crystal, symmetry, case, functional, remark, result, measured
FeLaS3, R3m, under 4.5 GPa pressure, DFT (PBE), -, net spin moment 0.0 μB per atom, -
Mn2AuAgAs2, P-4m2, in the AgCuMn2As2 lattice, DFT (PBE), -, net spin moment 1.1 μB per atom, -
CdZrO3 (cadmium zirconate), R3c, (10-10) in-plane biaxial strain of +1%, DFT-LDA, -, calculated bandgap 2.5 eV, -
Hf2N2O, C2/c, -, r2SCAN meta-GGA, -, minimum Hf–neighbor distance d_min 2.064 Å, -
VBiPb2O6, P4/mmm, -, DFT (PBEsol), not the ground state, a 4.164 Å; unit-cell parameter c 8.113 Å; density ρ 9.095 g/cc; average nearest-neighbor distance ⟨dNN⟩ 2.117 Å, -
Ba2BiTaO6, Pmm2, +2% uniaxial strain along [001], DFT (PBE), -, a 4.057 Å; cell length b 7.981 Å; unit-cell parameter c 5.683 Å; density ρ 6.863 g/cc; average nearest-neighbor distance ⟨dNN⟩ 2.139 Å; shortest Bi–neighbor distance in the first coordination shell 2.213 Å, -
SnPt2S2Te3Se, -, sheet, vdW-DF-cx, -, reciprocal of the direction-averaged inverse hole effective mass 0.835 mₑ, -
InBi (indium monobismuthide), Pmmn, (001) in-plane biaxial strain of -2%, r2SCAN+D4, -, total density of states (TDOS) at EF 0.403 states/eV per atom, -
hexagonal CsMgCl3, P63/mmc, -1.5% biaxial strain in the (0001) plane, DFT (PBE), -, calculated lowest direct band-gap energy E_dir 5.203 eV, unstrained CsMgCl3 (P63/mmc): band gap 8.5 eV
Li2H2OS, Pm, -, DFT-LDA, -, conduction-band effective mass 0.46 mₑ, -
Ca2NiGaGe2, Pnnm, -, DFT (PBE), -, net spin moment 0.0 μB per atom, -
GeWO5, I4mm, in the SnWO5 lattice, HSE06@PBE, -, calculated bandgap 2.7 eV, -
LiPbTiH6, F-43m, -2% biaxial strain in the (001) plane, DFT (PBE), -, average volume per atom 11 Å^3/atom, -
ordered Ga0.25Al0.75As, Amm2, (100) in-plane biaxial strain of -2.4%, DFT (PBEsol), -, calculated lowest direct band-gap energy E_dir 0.871 eV, "unstrained Ga0.25Al0.75As (alloy, F-43m): smallest direct gap 2.42 eV (300 K, Schottky barrier photoresponse)"
AlNiCuAg, F-43m, -, PET-OMat-S (machine-learned potential), -, minimum optical phonon frequency ω_min at the Γ point (imaginary modes negative) 141.1 cm⁻¹, -
CdHgSe2, R3m, -2% biaxial strain in the (0001) plane, r2SCAN meta-GGA, -, energy difference ΔE with respect to the unstrained lattice 6.456 meV atom⁻¹; avg. in-plane stress (+ = tension) -1.698 GPa, -
Li8GeO6, R-3, -, DFT (PBEsol), doubtful, reciprocal of the direction-averaged inverse hole effective mass 1.380 mₑ, -
WMoS2Te2, P3m1, -, DFT-LDA, -, average volume per atom 20 Å^3/atom, -
L10 NiFe, P4/mmm, -3% biaxial strain in the (001) plane, PET-OMat-S (machine-learned potential), without LO-TO splitting, highest Γ-point phonon frequency 297 cm⁻¹, -
CdZnSSe, P3m1, +1.5% biaxial strain in the (0001) plane, PET-MAD-S 1.6 (machine-learned potential), -, average volume per atom 24 Å^3/atom, -
Cu4AgPt, Pm, -, DFT (PBEsol), -, density of electronic states g(E) within roughly 0.2 eV on either side of the Fermi level 0.291 states/eV per atom, -
ordered Zr0.25Ti0.75N, Cmmm, +1% strain applied along the [100] axis, r2SCAN meta-GGA, -, density of electronic states g(E) within roughly 0.4 eV on either side of the Fermi level 0.400 states/eV per atom; energy difference ΔE with respect to the unstrained lattice 1.245 meV atom⁻¹; uniaxial normal stress (compression negative) 4.142 GPa, -
wurtzite aluminium arsenide, P63mc, -, DFT-LDA, -, θD from the mean sound velocity 389.4 K, "AlAs (sphalerite, F-43m): Debye temperature 417 K"
greenockite (cadmium monosulfide), -, wurtzite input cell, Stillinger-Weber (force field), -, average volume per atom 25 Å^3/atom, volume 25.12 Å³/atom (diffraction)